At the DFT (PBE) level, neutral antisite nitrogen on the carbon sublattice (N_C) in Ti4C3N in Pm-3m (32-atom cell) shows an average DOS within approximately ±0.4 eV of the Fermi level of 0.252 states/eV per atom.
According to DFT (PBE), a substitutional iridium impurity at the rhodium site (Ir_Rh) in Li2RhGa in F-43m (1 in 8) has an average DOS within approximately ±0.4 eV of the Fermi level of 0.324 states/eV per atom.
According to DFT-LDA, Al substituting for Sn (next to 3 S and 3 Se) in TiSn2S4Se2 in P3m1 (12.5% Al) (remark: doubtful) has a total magnetic moment per cell of 0.000 μB and a maximum atom-resolved spin moment of 0.000 μB.
According to DFT (PBEsol), the (110) face of HfSiO4 (hafnium(IV) silicate) in F-43m (11.7 Å film) has an IP of 5.50 eV.
According to r2SCAN meta-GGA, a substitutional antimony impurity at the sulfur site (Sb_S) (site 1 of 3) in Sn4Se5S3 in Cm (1 in 6) has a calculated HOMO-LUMO energy gap ΔEHL of 0.000 eV.
At the r2SCAN meta-GGA level, a (100)-oriented cubic germanium(II) telluride surface in Fm-3m (18.0 Å film) (remark: doubtful: it includes the strain energy of another functional's geometry) shows a specific surface energy of 0.10 J/m2.
At the DFT (PBEsol) level, a (111)-oriented alpha′-Ag3In surface in Pm-3m (4.8 Å film) (remark: doubtful) shows an average DOS within approximately ±0.2 eV of the Fermi level of 0.185 states/eV per atom.
At the DFT (PBE) level, La2Y2ScAl3O12 in P-4 (remark: doubtful: it includes the strain energy of another functional's geometry) shows an energy relative to the composition-weighted average of LaYAl2O6 and LaYSc2O6 in their I-42m forms of 6.935 meV/atom.
At the DFT (PBEsol) level, a (110)-oriented Na2PtH6 surface in Fm-3m (7.7 Å film) shows a specific surface energy of 0.29 J/m2.
At the PET-OMat-S (machine-learned potential) level, the (100) surface of IrNiGe2 in Pmn21 (7.3 Å film) shows a specific surface energy of 1.44 J/m2.
At the DFT (PBE) level, a (11-20)-oriented PdAu surface in P-6m2 (5.6 Å film) (remark: doubtful) shows an average DOS within approximately ±0.2 eV of the Fermi level of 0.943 states/eV per atom.
At the DFT (PBE) level, Cu2GaAlO4 in C2/m shows a minimum interatomic distance of 1.877 angstrom.
According to HSE06@PBE, the (11-20) surface of Cd2SeTe in P3m1 (8.9 Å film) has an IP of 6.02 eV.
At the MACE-MPA-0 (machine-learned potential) level, a (100)-oriented rutile vanadium(IV) oxide surface (9.1 Å film) shows a specific surface energy of 0.78 J/m2.
According to DFT-LDA, a substitutional gallium impurity at the tin site (Ga_Sn) (site 2 of 2) in Sn3GeO8 in Immm (1 in 6) has a unit-cell edge length a of 6.178 angstrom, a cell parameter along the b axis of 6.532 angstrom, a c-axis length of 6.569 angstrom, a doped-site bond distance d_avg, averaged over the 6 nearest neighbours of 1.988 angstrom and a relative change in volume per atom of -1.732 %.
As measured, Mo0.5W0.5Se2 (monolayer, P63/mmc) has an optical gap of 1.63 eV (monolayer, 12 K, photoluminescence). According to GFN1-xTB (tight binding), a substitutional antimony impurity at the molybdenum site (Sb_Mo) in WMoSe4 in P-6m2 (under -1.6% of biaxial strain in the (0001) plane, 1 in 4) (remark: doubtful) has a calculated largest eigenvalue gap in the neighborhood of the Fermi level of 0.290 eV and a calculated HOMO-LUMO energy gap ΔEHL of 0.000 eV.
At the DFT (PBE) level, neutral antisite silicon on the germanium sublattice (Si_Ge) in GeSi2N4 in I-42d (28-atom cell) shows a calculated largest eigenvalue gap in the neighborhood of the Fermi level of 3.156 eV and a calculated HOMO-LUMO energy gap ΔEHL of 3.156 eV.
At the DFT (PBE) level, the (11-20) surface of TiAl in P-6m2 (5.8 Å film) shows an average DOS within approximately ±0.2 eV of the Fermi level of 0.710 states/eV per atom.
According to MACE-MPA-0+D3(BJ) (machine-learned potential), YGaAlN3 in Cm has a volume per atom of 12.7 Å^3/atom.
In the lab, TaSe2 (P63/mmc) shows a work function of 5.5 eV (film, 4 layers, in-situ ultraviolet photoemission). At the PBE+D3(BJ) level, a sheet of TaSe2 in P63/mmc (2 layers) shows a workfunction of 5.40 eV.
According to r2SCAN meta-GGA, Ga2AlPAs2 in Imm2 (remark: doubtful: it includes the strain energy of another functional's geometry) has a heat of formation of -0.54 eV atom⁻¹.
At the DFT (PBEsol) level, InGaAl2O6 in Cm shows a volume per atom of 10.8 Å^3/atom.
At the DFT (PBE) level, a substitutional bismuth impurity at the tellurium site (Bi_Te) in ZnHgSTe in R3m (1 in 7) shows a unit-cell edge length a of 4.312 angstrom, a c-axis length of 21.13 angstrom, a doped-site bond distance d_avg, averaged over the 4 nearest neighbours of 2.733 angstrom and a relative change in volume per atom of 0.775 %.
According to r2SCAN meta-GGA, Mg2ZnCd5O8 in Cm has a volume per atom of 14.6 Å^3/atom.
At the optB88-vdW level, a (100)-oriented Hg2In surface in I4/mmm (9.2 Å film) (remark: doubtful: it includes the strain energy of another functional's geometry) shows a specific surface energy of 0.39 J/m2.
At the rSCAN level, the (100) face of YNbO4 (yttrium orthoniobate) in P21 (10.2 Å film) shows an electron affinity of 4.09 eV.
According to HSE06@PBE, the (11-20) surface of InAlSb2 in P3m1 (8.9 Å film) has a calculated Eg^dir of 1.870 eV.
According to DFT (PBEsol), a (001)-oriented B27-titanium monoboride surface (4.5 Å film) has a workfunction of 3.90 eV.
At the DFT (PBE) level, a neutral sodium vacancy (V_Na) (next to 1 Bi, 7 Na and 3 Sb) in Na6SbBi in P-6m2 (24-atom cell) (remark: doubtful) shows a total magnetic moment per cell of 0.000 μB and a maximum atom-resolved spin moment of 0.000 μB.
At the r2SCAN meta-GGA level, a (010) surface slab of ZrO2 (zirconium oxide) (about 10 Å thick, with S for the outermost O) shows an electron affinity of 4.68 eV.
At the DFT (PBE) level, a (100)-oriented FeB-type titanium monosilicide surface (6.5 Å film) (remark: doubtful) shows an average DOS within approximately ±0.2 eV of the Fermi level of 0.546 states/eV per atom.
At the DFT (PBE) level, LiTl2InF6 in Fm-3m shows a unit-cell edge length a of 8.560 angstrom.